Computed values

tetragonal C4Si3Ti (space group #115), -2% biaxial strain parallel to (001)
functional: PBE
hole mass (harmonic mean over directions): 0.635 m_e
energy relative to the unstrained cell: 10.81 meV/atom
mean in-plane stress, positive in tension: -7.640 GPa

tetragonal Al3IrNiRu (space group #99)
functional: LDA
volume: 12.5 Å³ per atom

rock-salt FRb (space group #225)
functional: HSE06@PBE
calculated band gap: 7.79 eV
measured: band gap = 10.3 eV

tetragonal NbTaW2 (space group #123)
functional: MACE-MPA-0 (machine-learned potential)
elastic constant C44: 69.95 GPa
Poisson's ratio (Hill average): 0.355
longitudinal speed of sound in a polycrystal: 5.102 km/s
transverse speed of sound in a polycrystal: 2.421 km/s
elastic Debye temperature: 314.8 K